DFT results

ordered CaZn2S2.5Te0.5 in No. 143 was studied in PET-OMAD-S (machine-learned potential), where its bulk modulus K equals 53 GPa.

Within LDA (VWN), NbIrGa5 in No. 123 (at a pressure of 15 GPa) is found to have a density of states within about 0.2 eV of the Fermi energy of 0.432 states/eV per atom.

Within r²SCAN, ScMo2AlIn3 in Cm is found to have a cell volume per atom of 19.2 Å^3/atom.

Within GGA-PBEsol, Rh2ZnNiBi8 in No. 139 is found to have a calculated band gap Eg of 0.00 eV.

Within GGA-PBEsol, anatase titanium dioxide in No. 141 (under biaxial strain of -3% in the (001) plane) is found to have an E(ε) − E(0) of 17.52 meV atom⁻¹ and an average in-plane stress (σxx + σyy)/2 (tensile > 0) of -8.050 GPa.

BaYNaSe3 in No. 63 was studied in MACE-MPA-0 (machine-learned potential), where its cell volume per atom equals 28.8 Å^3/atom.

Within PET-OMat-S (machine-learned potential), Co2Cu3 in No. 166 is found to have an E_form of 0.05 eV atom⁻¹.

Within GGA-PBEsol, V2Co3Cu in Amm2 is found to have a magnetic moment per atom of 0.18 μB per atom.

Te in Pm-3m (at 6 GPa) was studied in HSE, where its cell volume per atom equals 29.0 Å^3/atom. In experiments on Te (P3121) at ambient pressure, the volume is 34.00 Å³/atom (diffraction).

NdYIn2Al4 in No. 123 was studied in GGA-PBEsol, where its E_form equals -0.42 eV atom⁻¹.

Within GAM, Ir5Ag in P4/mmm is found to have a wavenumber of the lowest-lying optical phonon at the Brillouin zone centre (negative if imaginary) of 53.05 cm-1.

Within HSE06+BSE, antimony oxychloride (SbOCl) in No. 129 is found to have an optical reflectivity at a wavelength of 589 nm of 20.92 % and a real refractive index (589 nm) of 2.686.

PtNi7B4 in Cmm2 was studied in r²SCAN, where its theoretical density equals 9.940 g/cm³, its mean NN distance equals 2.124 angstrom, its lattice parameter along the a axis equals 4.294 angstrom, its b-axis lattice constant equals 7.065 angstrom, its c-axis length equals 7.149 angstrom and its avg. NN distance at the Pt site (15 neighbors) equals 2.535 angstrom.

Ti3Co8Al in No. 156 was studied in MACE-MPA-0 (machine-learned potential), where its E_form equals -0.31 eV atom⁻¹.

Within LDA, Cr2Hf2C3 in C2/m is found to have a density of states within about 0.2 eV of the Fermi energy of 0.621 states/eV per atom.

Within LAK, C13H11Br2N2Sb in No. 8 (remark: doubtful) is found to have a directionally averaged hole effective mass (harmonic mean) of 4.486 mₑ.

Within AM05, Sc4AgHg2In in R-3m is found to have a density of states within about 0.2 eV of the Fermi energy of 1.091 states/eV per atom.

BaIrAlO6 in No. 163 was studied in GGA-PBEsol, where its cell volume per atom equals 14.2 Å^3/atom.

Within MACE-MPA-0+D3(BJ) (machine-learned potential), ordered InOCl0.5Br0.5 in No. 25 is found to have a wavenumber of the lowest-lying optical phonon at the Brillouin zone centre (negative if imaginary) of 54.31 cm-1.

Li2FeGeSe4 in No. 31 was studied in GGA-PBEsol, where its largest local magnetic moment (spin contribution) equals 3.194 Bohr magnetons.

Sc2TaMn3 in P4/mmm was studied in GGA-PBEsol, where its theoretical density equals 8.003 g/cm³, its mean NN distance equals 2.671 angstrom, its lattice parameter along the a axis equals 3.071 angstrom, its c-axis length equals 9.588 angstrom and its avg. NN distance at the Sc site (14 neighbors) equals 2.912 angstrom.

La3RhS2 in I4/mmm was studied in r²SCAN, where its E_form equals -1.85 eV atom⁻¹.

Within r²SCAN, rock-salt zinc sulfide (-2.4% equibiaxial strain in (001), other strain components zero) is found to have a mean NN distance of 2.471 angstrom, a shortest bond length from Zn to its first coordination sphere of 2.471 angstrom and a longest Zn–neighbour distance in the first coordination sphere of 2.532 angstrom.

PdAuSn6 in No. 148 was studied in HSE12, where its cell volume per atom equals 24.6 Å^3/atom.

Within PET-OMat-S (machine-learned potential), Al2O3 in Pbca is found to have a cell volume per atom of 8.7 Å^3/atom. When Al2O3 (R-3c) is measured, the volume is 8.47 Å³/atom (diffraction).

Within HSE, Sr2Sb2O7 in C2/m is found to have a calculated lowest direct bandgap of 4.423 eV and a directionally averaged hole effective mass (harmonic mean) of 2.138 mₑ.

Within MEAM (force field), MnFe3 in No. 10 (remark: without LO-TO splitting) is found to have an ω_max(Γ) of 272 cm-1.

Within HISS, UPd5Al2 in No. 139 is found to have a density of states within about 0.2 eV of the Fermi energy of 0.202 states/eV per atom, a spin polarization ratio near the Fermi energy of 0.84 % and a largest local magnetic moment (spin contribution) of 1.922 Bohr magnetons.

Within HISS, TaRuCoGa in F-43m (-2% biaxial strain in the (111) plane) is found to have a magnetic moment per atom of 0.25 μB per atom.

FeCo9Pt2 in No. 156 was studied in PBEsol+SOC, where its magnetic moment per atom equals 1.48 μB per atom.

Within r²SCAN+D3(BJ)+SOC, ScTaS4 in P2/m is found to have an E_form of -1.61 eV atom⁻¹.

wurtzite zinc telluride (under biaxial strain of -0.8% in the (10-10) plane) was studied in r²SCAN, where its cell volume per atom equals 28.3 Å^3/atom. Measurements on unstrained ZnTe (P63mc) find a volume of 27.59 Å³/atom (diffraction).